Compound, Symmetry, System, Theory, Remark, Result, experimental value
Pb5S4Se, C2/m, "(100) surface, 6.2 Å film", revTPSS, doubtful: it includes the strain energy of another functional's geometry, surface energy 0.49 J m⁻², -
SnSi5, P3m1, "Ga replacing Si (site 2 of 5), 20% Ga doping", r2SCAN meta-GGA, -, length of lattice vector a 3.979 Å; c-axis length 10.01 Å; average distance from the dopant site to its 4 nearest neighbors 2.441 Å, -
GeTiO3, R-3, "free-standing 2D crystal, 2 ML", DFT-LDA, -, ionization energy 5.57 eV, -
Ni2Pt3Ru, C2/m, -, DFT (PBEsol), -, DOS within ~0.4 eV of E_F 1.496 states/eV per atom; spin polarization ratio near the Fermi energy -12.08 %; maximum site-projected spin moment 0.525 Bohr magnetons, -
SnCN2H5I2Br, Pm, -, GLLB-SC, -, average electron effective mass 0.29 mₑ, -
CdZn2In2O6, R3m, "Mg substituting for Zn (site 1 of 2), 1 in 8", PET-OMat-S (machine-learned potential), -, ΔE_sub -2.52 eV, -
InNi2Sc2, P4/mbm, "neutral vacant Ni site, 30 atoms/cell", MS2, "doubtful: the average over energy may be far from the value at the Fermi level itself, and can even change the other way", DOS within ~0.4 eV of E_F 0.693 states/eV per atom, -
(100)-oriented ordered CoGe0.5Si0.5 surface, C2/m, 11.6 Å slab, MACE-MPA-0 (machine-learned potential), -, surface energy 1.67 J m⁻², -
SnSiO4, P-421m, "(100) surface, 9.1 Å film", HSE06+D3(BJ)-ATM, -, calculated lowest direct band-gap energy E_dir 3.614 eV, -
InNaCs2F6 double perovskite, -, "Li replacing Na, 1 of 4 replaced", DFT (PBE), -, ΔE_sub 0.11 eV, -
rutile MgF2, P42/mnm, under -1.6% of biaxial strain in the (001) plane, DFT (PBE), -, length of lattice vector a 4.609 Å; c-axis length 3.117 Å, "unstrained MgF2 (P42/mnm): a = 4.621, c = 3.053 Å"
(100)-oriented IrTiO4 surface, Cmmm, 9.6 Å slab, DFT (PBEsol), -, surface energy 1.51 J m⁻², -
ordered Sn0.375Si0.125Ge0.5, Cm, -, r2SCAN meta-GGA, -, length of lattice vector a 15.60 Å; lattice constant b 4.234 Å; c-axis length 7.310 Å, -
NiMo, -, "thin (001)-oriented layer, t_film ≈ 11 Å, surface ∥ parent {001}_tet, Nb replacing the outermost Mo", r2SCAN meta-GGA, doubtful, work function 3.97 eV, -
(10-10)-oriented AlW2N surface, P63/mmc, 7.4 Å slab, PET-MAD-S 1.6 (machine-learned potential), -, surface energy 3.09 J m⁻², -
B20 RhGe, P213, -, PET-OMat-S (machine-learned potential), -, volume 14.9 A^3/atom, RhGe (Pnma): volume 15.01 Å³/atom (diffraction)
Sc2YN3, Pmmm, "Mg replacing Y, 1 of 4 replaced", DFT (PBE), doubtful: it includes the strain energy of another functional's geometry, ΔE_sub 2.80 eV, -
Sn3SiO8, R-3, "Sb substituting for Sn, 1 in 6", DFT (PBEsol), "doubtful: the moment doesn't fit the electron count, so bands are partly filled on this k-mesh", calculated largest E_g near the Fermi energy 0.680 eV; calculated E_LUMO − E_HOMO 0.000 eV, -
Ru3LaC2, P6/mmm, -, DFT (PBE), -, volume 13.0 A^3/atom, -
ordered Cd0.5Hg0.5Br2, C2/m, -, PBE+D3(BJ), -, volume 29.6 A^3/atom, -
Sb3Al2GaP2As4, Cm, -, rev-vdW-DF2, -, volume 24.3 A^3/atom, -
zirconium germanate, F222, "N replacing O (3-fold site), +1.5% biaxial strain in the (110) plane (indexed on the ordered cell), 1 in 20", DFT-LDA, -, net spin magnetisation per cell 1 Bohr magnetons; maximum site-projected spin moment 0.380 Bohr magnetons, -
ReCoP, Pnma, "(001) surface, 10.1 Å film", MACE-MPA-0 (machine-learned potential), -, surface energy 2.20 J m⁻², -
calcium molybdate, I41/a, -, DFT-LDA, -, VRH shear modulus G 38.20 GPa; Young's modulus (Voigt–Reuss–Hill average) 101.1 GPa; elastic modulus C11 165.3 GPa; elastic modulus C12 80.99 GPa; elastic modulus C13 55.85 GPa; elastic modulus C33 145.6 GPa, "shear modulus 39.84 GPa (293 K, Hill average from single-crystal elastic constants), Young's modulus 103 GPa, C11 144 GPa (single crystal, 293 K), C12 65 GPa (powellite, single crystal, 298 K), C13 44.8 GPa (single crystal, 293 K), C33 126.5 GPa (tetragonal, single crystal, 298 K)"